First-principles data

crystal  symmetry  system  theory  remark  result  lab value
(11-20)-oriented RuRhCoAl3 surface  P3m1  8.3 Å film  DFT (r2SCAN)  -  calculated energy gap 0.00 eV  -
HSbS2  P-1  neutral missing S atom (next to 1 H), 32-atom cell  r2SCAN+D3(BJ)  -  average displacement of first-nearest-neighbor atoms away from the defect site -1.460 angstrom; maximum change in position of a host atom 1.638 angstrom  -
MoPtPdNi  P4mm  neutral Mo vacancy, 32-atom cell  hybrid DFT (HSE06)  -  average DOS within approximately ±0.4 eV of the Fermi level 0.587 states/eV per atom  -
Sc6AsS5  C2/m  Ti substituting for Sc (site 2 of 2), 4.17% Ti  hybrid DFT (HSE06)  doubtful: the cells may differ in a second way, such as a distortion that only some of them made, so their differences needn't come from the stated change  average DOS within approximately ±0.4 eV of the Fermi level 0.338 states/eV per atom  -
TaW3S5Te3  Pm  neutral Ta-on-Te antisite (site 2 of 3), 24-atom cell  BEEF-vdW  -  average DOS within approximately ±0.4 eV of the Fermi level 0.172 states/eV per atom  -
In2Al2P3As  Fmm2  Ge-for-As substitution, 1 in 4  hybrid DFT (HSE06)  -  calculated widest band gap in the vicinity of the Fermi level 1.533 eV; calculated E_gap (HOMO-LUMO) 0.000 eV  -
ScCoGe  P-62m  (10-10) surface, 22.0 Å film  HSE12s  -  calculated energy gap 0.00 eV  -
chalcopyrite CuAlSe2  -  -  hybrid DFT (HSE06)  -  calculated widest band gap in the vicinity of the Fermi level 2.309 eV; calculated E_gap (HOMO-LUMO) 2.309 eV  band gap = 2.67 eV (295 K)
(11-20)-oriented BaSrPdGa surface  R3m  6.7 Å film  DFT (PBEsol)  -  vacuum work function 2.77 eV  -
(11-20)-oriented Sr3NBi surface  P6_3/mmc  7.2 Å film  DFT (r2SCAN)  -  electron affinity χ 2.40 eV  -
ordered Hf0.5Ti0.5Ge2  C2/m  Ta-for-Ti substitution, 1 in 6  hybrid DFT (HSE06)  -  average DOS within approximately ±0.4 eV of the Fermi level 0.374 states/eV per atom  -
Ge2As2Te5  P-3m1  Be-for-As substitution, 1 in 8  DFT (LDA)  -  calculated widest band gap in the vicinity of the Fermi level 0.328 eV; calculated E_gap (HOMO-LUMO) 0.000 eV  -
Ni8PtSi3  P-1  middle pair  r2SCAN+SOC  -  average DOS within approximately ±0.4 eV of the Fermi level 0.679 states/eV per atom  -
VW3Se8  Pmm2  -  SCAN+rVV10  doubtful: a missing or small moment may come from starting with too little spin, or none  average DOS within approximately ±0.4 eV of the Fermi level 0.269 states/eV per atom  -
HfZn2Ga2  Cmcm  (110) surface, 7.6 Å film  optPBE-vdW  -  vacuum work function 4.16 eV  -
Mn2Fe3Ni2  C2/m  (100) surface, 9.9 Å film  PET-OMat-S (machine-learned potential)  not the ground state  E_surf 2.38 J/m²  -